First-principles data

1. PbSi2CGe2 (No. 156): PET-OMat-S (machine-learned potential) (remark: without LO-TO splitting) highest Γ-point phonon frequency 708 cm-1
2. ordered SrRu2GeAs0.5P0.5 (No. 38), under biaxial strain of +2% in the (100) plane, other dimensions fixed: PBEsol (remark: without LO-TO splitting) highest Γ-point phonon frequency 375 cm-1
3. SnLa2MgO6 (No. 148), uniaxial strain ε = +1.6% along [0001]: r²SCAN (remark: without LO-TO splitting) highest Γ-point phonon frequency 676 cm-1 [measured: unstrained SnLa2MgO6 (P21/c): highest zone-centre phonon 668.6 cm⁻¹ (powder, Raman)]
4. AlScN2 (C2/m), -1.5% biaxial strain in the (100) plane: PBEsol (remark: without LO-TO splitting) highest Γ-point phonon frequency 782 cm-1
5. Ge3Ga3Sb3SeS2 (P31m), +2% uniaxial strain along [11-20], other dimensions held: HSE06+D3(BJ) (remark: without LO-TO splitting) highest Γ-point phonon frequency 307 cm-1
6. HfTi2S6 (P-31m), on the lattice of HfNb2S6: HSE06+D3(BJ) (remark: without LO-TO splitting) highest Γ-point phonon frequency 400 cm-1
7. Cu3AuPd2 (No. 123): EAM (force field) (remark: without LO-TO splitting) highest Γ-point phonon frequency 208 cm-1
8. Bi3SbS4Br4 (No. 1), under biaxial strain of +2.4% in the (100) plane, other dimensions fixed: rVV10 (remark: without LO-TO splitting) highest Γ-point phonon frequency 291 cm-1
9. TlAgSe2O8 (No. 12): PET-MAD-S 1.6 (machine-learned potential) (remark: without LO-TO splitting) highest Γ-point phonon frequency 925 cm-1
10. Sc4Sb2AsTe (No. 65), in the Sc4Bi2AsTe lattice: HISS (remark: without LO-TO splitting) highest Γ-point phonon frequency 257 cm-1
11. ordered Ge0.1Sn0.9 (No. 160): r²SCAN (remark: without LO-TO splitting) highest Γ-point phonon frequency 216 cm-1
12. LaRu2Ge2 (I4/mmm), on the lattice of LaCo2Ge2: r²SCAN (remark: without LO-TO splitting) highest Γ-point phonon frequency 309 cm-1
13. TiMoS2Te2 (P3m1): vdW-DF-cx (remark: without LO-TO splitting) highest Γ-point phonon frequency 395 cm-1
14. PdK2H6 (No. 225): PBEsol (remark: without LO-TO splitting) highest Γ-point phonon frequency 1955 cm-1
15. ordered Mg0.25Hg0.75S0.25Se0.5Te0.25 (No. 8), +1.2% equibiaxial strain in (100): SevenNet-l3i5+D3(BJ) (machine-learned potential) (remark: without LO-TO splitting) highest Γ-point phonon frequency 308 cm-1
16. TlGaPAs (R3m), on the lattice of InGaPAs: PET-MAD-S 1.6 (machine-learned potential) (remark: without LO-TO splitting) highest Γ-point phonon frequency 372 cm-1
17. MoCdN2 (No. 186), in the ZnMoN2 lattice: r²SCAN (remark: without LO-TO splitting) highest Γ-point phonon frequency 999 cm-1
18. Sc2MgGeN4 (No. 121): PET-OMat-S+D3(BJ) (machine-learned potential) (remark: without LO-TO splitting) highest Γ-point phonon frequency 680 cm-1
19. SnV3N (No. 221): PET-OMAD-S (machine-learned potential) (remark: without LO-TO splitting) highest Γ-point phonon frequency 657 cm-1
20. MoW2Nb3 (No. 10), uniaxial strain ε = +2.25% along [001]: HSE06 (remark: without LO-TO splitting) highest Γ-point phonon frequency 246 cm-1
21. ZnRh2Sr (No. 166): HSE06 (remark: without LO-TO splitting) highest Γ-point phonon frequency 234 cm-1
22. Te4Sb3AsI4 (No. 8): rVV10 (remark: without LO-TO splitting) highest Γ-point phonon frequency 175 cm-1
23. In2LiAgSe4 (No. 82): PET-OMat-S (machine-learned potential) (remark: without LO-TO splitting) highest Γ-point phonon frequency 307 cm-1
24. CoIrRuNb (No. 47): SevenNet-l3i5 (machine-learned potential) (remark: without LO-TO splitting) highest Γ-point phonon frequency 212 cm-1